BaAg₂SnS₄ [I222, No. 23] | r²SCAN+rVV10 | ΔH_f: -0.93 eV atom⁻¹
NaV₂O₄ [C2/c, No. 15] | r²SCANh | calculated E_g (direct): 1.16 eV
EuB₆ (europium hexaboride) [Pm3̄m, No. 221] | PBE0 | ΔH_f: -0.49 eV atom⁻¹
AlB2-type uranium diboride | DFT-r2SCAN | unit-cell edge length a: 3.087 angstrom | c lattice constant: 4.050 angstrom [experimental value: a = 3.136, c = 3.988 Å (AlB2 type)]
YB₆ (yttrium hexaboride) [Pm3̄m, No. 221] | SCAN | orientation-averaged shear modulus G: 86.1 GPa | effective isotropic Young modulus Y: 223 GPa | polycrystalline Poisson's ratio ν: 0.295 | elastic modulus C11: 487 GPa | elastic modulus C12: 29.0 GPa | elastic modulus C13: 29.0 GPa [experimental value: Young's modulus 383 GPa]
LaAl [Cmcm, No. 63] | B3LYP | ΔH_f: -0.53 eV atom⁻¹
antifluorite diberyllium boride | rev-vdW-DF2 | volume: 7.9 Å³/atom [experimental value: volume 8.49 Å³/atom (diffraction)]
skutterudite CeRu₄Sb₁₂ | HSE06, corrected for spin-orbit coupling | calculated electronic band gap: 0.00 eV [experimental value: optical gap 0.05 eV (filled skutterudite, optical)]